Computed values

Compound & Space group & System & Method & Remark & Result & lab value \\
\hline
C6HF2N3O6 & C2 & - & rVV10 & - & average volume per atom 12.3 Å^3/atom & - \\
Hg2SSe & R3m & R3m order with 50% unlike pairs & r2SCAN meta-GGA & - & energy difference ΔE with respect to the R3m arrangement having 25% dissimilar-atom pairs 0.196 meV/atom & - \\
PdPt2Si4 & R-3m & using the PdNi2Si4 cell parameters & GGA-PBEsol & - & computed VBM–CBM gap 0.00 eV & - \\
BaYAgSe3 & Cmcm & under biaxial strain of +1% in the (001) plane & r2SCAN meta-GGA & - & lattice parameter a 4.316 angstrom; lattice parameter b 14.36 angstrom; c-axis length 10.69 angstrom; density 5.725 g/cm^3; average nearest-neighbor distance 2.779 angstrom; shortest Ag–neighbor distance in the first coordination shell 2.616 angstrom & BaYAgSe3 (Cmcm): a = 4.239 Å (single crystal, 115 K, single-crystal X-ray diffraction, on the paper's own axes) \\
V2Pt3 & Immm & under 4.5 GPa & BEEF-vdW & - & density of states within about 0.2 eV of the Fermi energy 0.880 states/eV per atom & - \\
AlCoSe3 & Cmc2_1 & - & r2SCAN meta-GGA & - & density of states within about 0.2 eV of the Fermi energy 0.190 states/eV per atom & - \\
Co2Ag2Ni & I4mm & - & GGA-PBEsol & - & magnetic moment 0.77 μB per atom & - \\
C10H16N2O2 & P-1 & under 1 GPa & GW (G0W0 from PBEsol) & - & computed lowest direct band-gap energy E_dir 5.171 eV & - \\
Pd5Ag & C2/m & under biaxial strain of +1% in the (001) plane & DFT-LDA & - & density of states within about 0.2 eV of the Fermi energy 1.665 states/eV per atom; strain energy per atom 3.077 meV/atom; ⟨σ_∥⟩ (tension positive) 3.205 GPa & - \\
IrCu6 & C2/m & - & MACE-MPA-0 (machine-learned potential) & - & average volume per atom 12.4 Å^3/atom & - \\
MoNb3CrN5 & Imm2 & - & r2SCAN meta-GGA & - & density 8.014 g/cm^3; average nearest-neighbor distance 2.129 angstrom; lattice parameter a 3.029 angstrom; lattice parameter b 4.275 angstrom; c-axis length 15.90 angstrom; ⟨d⟩ from the Mo site to its 6 NNs 2.205 angstrom & - \\
In5PAs4 & I4/mmm & - & AM05 & doubtful: it includes the strain energy of another functional's geometry & formation enthalpy -0.04 eV atom⁻¹ & - \\
Eu2Zn2GeSn & P-6m2 & - & r2SCAN meta-GGA & doubtful: it relaxed to a cell whose proportions differ from the given one's by over 8% & magnetic moment 2.34 μB per atom & - \\
MnRu2In3 & P4/mmm & - & GGA-PBEsol & - & shear modulus (VRH average) 63.68 GPa; aggregate Young's modulus Y (VRH) 166.7 GPa; elastic stiffness constant C11 191.6 GPa; elastic stiffness constant C12 107.7 GPa; elastic stiffness constant C13 128.9 GPa; elastic stiffness constant C33 198.5 GPa & - \\
Na2NiH4 & I4/mmm & - & HSE06 hybrid DFT & - & formation enthalpy -0.19 eV atom⁻¹ & - \\
Cs2CuH4 & I4/mmm & - & SevenNet-0 (machine-learned potential) & doubtful: it relaxed to a cell whose proportions differ from the given one's by over 8%; without LO-TO splitting & highest optical phonon frequency at Γ 1132 cm-1 & - \\
Sn4Hg2S3Te3 & Pm & - & HSE06 hybrid DFT & - & computed lowest direct band-gap energy E_dir 1.120 eV & - \\
MgPb2ZnTe4 & Pmm2 & - & r2SCAN meta-GGA & - & formation enthalpy -0.48 eV atom⁻¹ & - \\
CrNiAl2 & P4/mmm & - & r2SCAN meta-GGA & - & computed VBM–CBM gap 0.00 eV & - \\
TiZrVTe6 & Cm & - & r2SCAN meta-GGA & - & magnetic moment 0.20 μB per atom & - \\
ZnAl2S2TeSe & P1 & - & PBEsol+D3(BJ) & - & electron band mass 0.23 m_0 & - \\
Fe2Pt5Zn & I4/mmm & opposite spins on successive (100) layers & HSE12 & - & magnetic moment 0.00 μB per atom & - \\
In2CN2O2 & P6_3/mmc & - & GW (G0W0 from HSE06) & - & computed lowest direct band-gap energy E_dir 4.010 eV & - \\
P2S2Te & I4/mmm & - & DFT-LDA & doubtful: it includes the strain energy of another functional's geometry & formation enthalpy 0.20 eV atom⁻¹ & - \\